Calculated properties

| Formula | Symmetry | Case | Theory | Remark | Result | experimental value |
|---|---|---|---|---|---|---|
| ZnGa2P4 | P21 | temperature: 300, bands: hse06, carriers: holes, doping: 19 | derived from HSE06 and from r²SCAN's bands fitted to HSE06's (with spin-orbit coupling) | - | theoretical band gap with spin-orbit coupling 2.06 eV | - |
| Sr2(CN2)Cl2 | C2/m | - | r2SCAN | - | energy of formation -1.82 eV/atom | - |
| CuGaBr4 | P-42c | - | DD-r²SCANH with spin-orbit coupling | - | theoretical band gap 4.31 eV | - |
| BaMgPb | P4/nmm | - | r2SCAN | - | density 5.97 g/cm³; cohesive energy 2.83 eV/atom; states at Fermi level 0.08 per eV per atom | - |
| Ca2SF2 | P-3m1 | - | HSE06 | - | theoretical least direct gap 4.77 eV | - |
| vacancy-ordered double perovskite cesium titanium(IV) bromide | - | - | HSE06 | - | theoretical band gap 2.71 eV | optical gap 1.9 eV (powder, diffuse reflectance) |
| lithium pertechnetate | Fd-3m | - | PBEsol | without LO-TO splitting | top optical phonon 954 cm-1 | - |
| Ca2ScAsO6 | P21/c | - | r2SCAN | without LO-TO splitting | top optical phonon 784 cm-1 | - |
| bismuth arsenide | R3m | - | vdW-DF3-opt2 | - | density 8.39 g/cm³; energy above competing phases -34 meV/atom; states at Fermi level 0.03 per eV per atom | - |
| Ni2AlSi | Fm-3m | - | r2SCAN | - | resistivity at 300 K of a square wire 8 nm wide in r2SCAN 22.3 μΩ cm | - |
| Ca2Cu3Ga | Cm | - | r2SCAN | - | volume 18.8 Å³/atom | - |
| Sn2SiSe4 | Pc | - | r2SCAN | - | energy above competing phases 42 meV/atom | - |
| MoO3 | C2221 | - | r²SCAN+D4 | - | density-of-states mass of the electrons 1.14 mₑ; electrons' least distance to the next band, among the states near their edge 2.32 eV; electron mass in the lightest direction 0.20 mₑ; electrons' distance to the next band at their edge 2.41 eV; density-of-states mass of the holes 8.90 mₑ; holes' least distance to the next band, among the states near their edge 0.24 eV | - |
| germanium diiodide | R-3m | - | r2SCAN | - | electronic permittivity 6.92 | - |
| zirconium dioxide | Pbcn | - | vdW-DF3-opt2 | - | density 5.49 g/cm³; energy above competing phases 47 meV/atom | ZrO2 (α, monoclinic, P21/c): density 5.68 g/cm³ (293 K) |
| SnTaS2 | P-6m2 | - | anisotropic Eliashberg theory in PBEsol | - | superconducting temperature by anisotropic Eliashberg theory 1.0 K | SnTaS2 (P63/mmc): superconducting temperature 2.95 K |
| cesium lithium molybdate | Pc | - | r²SCAN+U | - | density 3.43 g/cm³ | - |
| AsTeI | P3m1 | - | r²SCAN+D4 | - | density 5.65 g/cm³ | - |
| Co2P | Fm-3m | - | phonons alone in r²SCAN, at 300 K | - | mean free path of electrons at 300 K in r2SCAN 18.2 nm | - |
| strontium hydride bromide | P4/nmm | - | r²SCAN+rVV10 | - | density 4.37 g/cm³; energy above competing phases -53 meV/atom; cohesive energy 3.55 eV/atom | density 4.22 g/cm³ (PbClF type, 298 K) |
| tin(II) monofluorophosphate | Cc | - | PBEsol | - | largest longitudinal piezoelectric stress coefficient 0.34 C/m²; hydrostatic piezoelectric coefficient 14.3 pC/N; largest coupling of a longitudinal thickness vibration 13.9 %; largest coupling of a shear thickness vibration 16.0 %; largest transverse coefficient e31,f of a clamped film 0.25 C/m²; largest harvesting figure e31,f²/ε 1.3 GPa | - |
| ordered Sn0.5Si0.5O2 | P2/c | - | r2SCAN | - | density 6.07 g/cm³; energy above competing phases 142 meV/atom; cohesive energy 5.52 eV/atom | - |
| LiBr3·2H2O | P1 | - | r²SCAN+rVV10 | - | lowest optical vibration at Γ 50 cm⁻¹; highest vibration at Γ, with the longitudinal shift 3724 cm⁻¹ | - |
| TlInPb2 | R-3m | - | PBEsol | - | phonon-limited resistivity at 300 K along the best direction 17.42 μΩ cm; ratio of the highest to the lowest resistivity by direction 1.08; phonon-limited resistivity at 77 K by Ziman's formula 4.29 μΩ cm; rise of the phonon-limited resistivity with temperature at 300 K 0.34 % per K; Drude lifetime of the electrons at 300 K 5.0 fs; plasma energy in PBEsol 7.43 eV | - |
| KLiBeF4 | P63 | - | r²SCAN+rVV10 | - | lowest optical vibration at Γ 57 cm⁻¹; highest vibration at Γ, with the longitudinal shift 912 cm⁻¹ | - |
| SrPd2As2 | I4/mmm | - | r²SCAN, from the optical spectrum | - | plasma energy of the free electrons 4.86 eV | - |
| BaNiSn2 | Cmcm | - | r2SCAN | - | mean absorption of a small sphere in water from 700 to 1350 nm 9.5 μm² per μm³; mean absorption of a small sphere in water from 400 to 700 nm 17.5 μm² per μm³ | - |
| Ca(OH)F | Pnma | - | r2SCAN | - | net moment 0.00 μB/atom | - |
| ScRuSb | F-43m | - | r²SCAN with the coupling to phonons | - | Sommerfeld coefficient γ in r2SCAN 23.43 mJ/(mol K²) | - |
| ordered LiBr0.5Cl0.5 | R-3m | - | the Bethe-Salpeter equation (on r²SCAN's bands) | - | binding energy of the lowest singlet exciton by the Bethe-Salpeter equation 0.547 eV; height of the first bright exciton above the lowest singlet 0.000 meV; total oscillator strength of the first bright exciton 3.91 per nm³ | - |
| Cd7Se6Cl2 | Pm | - | r²SCAN+rVV10 | - | net moment 0.00 μB/atom | - |
| AgMgAuO4 | Imma | - | r2SCAN | - | shear modulus 26.3 GPa; Young's modulus 70.8 GPa | - |